- Ge2Si (No. 225), cell parameters taken from Pt2Si: SevenNet-l3i5 (machine-learned potential) single-crystal elastic constant C11 192.3 GPa, single-crystal elastic constant C12 211.9 GPa, single-crystal elastic constant C44 -64.12 GPa
- TiGe (No. 216): DFT-PBE (remark: doubtful: the cell is unstable against strain in DFT) single-crystal elastic constant C11 52.54 GPa, single-crystal elastic constant C12 65.07 GPa, single-crystal elastic constant C44 -10.42 GPa
- AgLi (No. 221), cell parameters taken from MgAg: PET-OMAD-S (machine-learned potential) single-crystal elastic constant C11 19.77 GPa, single-crystal elastic constant C12 20.94 GPa, single-crystal elastic constant C44 23.61 GPa
- AuSb2 (Fm-3m): DFT-PBE single-crystal elastic constant C11 81.28 GPa, single-crystal elastic constant C12 67.70 GPa, single-crystal elastic constant C44 -8.01 GPa
- rock-salt CrN (No. 225): DFT (LDA) (remark: not the ground state; doubtful) single-crystal elastic constant C11 651.1 GPa [observed: CrN (Fm-3m): C11 540 GPa (film, X-ray diffraction strain analysis of a polycrystalline coating)]
- Ag3IrTi4 (No. 123): MACE-MPA-0 (machine-learned potential) single-crystal elastic constant C11 109.0 GPa, single-crystal elastic constant C12 131.3 GPa, single-crystal elastic constant C13 96.02 GPa, single-crystal elastic constant C33 139.0 GPa, single-crystal elastic constant C44 49.50 GPa
- Pb (No. 229): DFT-PBEsol (remark: doubtful: the cell is unstable against strain in DFT) single-crystal elastic constant C11 31.42 GPa, single-crystal elastic constant C12 53.97 GPa, single-crystal elastic constant C44 20.56 GPa
- Na2O (Pn-3m): DFT-PBEsol single-crystal elastic constant C11 27.71 GPa, single-crystal elastic constant C12 32.19 GPa, single-crystal elastic constant C44 14.30 GPa
- HfSi4C5 (No. 160): PET-OMat-S (machine-learned potential) single-crystal elastic constant C11 352.7 GPa, single-crystal elastic constant C12 111.5 GPa, single-crystal elastic constant C13 71.72 GPa, single-crystal elastic constant C33 436.5 GPa, single-crystal elastic constant C44 -1106 GPa
- Cu2O (Pn-3m): DFT-PBEsol (remark: doubtful) single-crystal elastic constant C11 139.8 GPa, single-crystal elastic constant C12 125.0 GPa, Poisson's ratio (Hill) 0.479, longitudinal sound velocity v_l (polycrystalline) 4.681 km/s, transverse elastic wave velocity in the polycrystal 0.944 km/s, θ_D^el 137.9 K [observed: C11 121 GPa (cuprite, simple cubic, quoted earlier experiment), C12 108.6 GPa (cuprite, 293 K), Poisson's ratio 0.455 (Cu2O type, Hill average from single-crystal elastic constants, ultrasonic pulse), longitudinal speed of sound 4.5 km/s (single crystal), Debye temperature 185 K (cuprite, low-temperature limit)]
- BAlAsBi (P3m1): DFT (LDA) (remark: doubtful: the cell is unstable against strain in DFT) single-crystal elastic constant C11 153.0 GPa, single-crystal elastic constant C12 60.40 GPa, single-crystal elastic constant C13 34.10 GPa, single-crystal elastic constant C33 121.0 GPa, single-crystal elastic constant C44 -26.31 GPa
- ZnPbS2 (No. 166): SevenNet-l3i5 (machine-learned potential) single-crystal elastic constant C11 65.33 GPa, single-crystal elastic constant C12 80.09 GPa, single-crystal elastic constant C13 48.88 GPa, single-crystal elastic constant C33 116.6 GPa, single-crystal elastic constant C44 15.98 GPa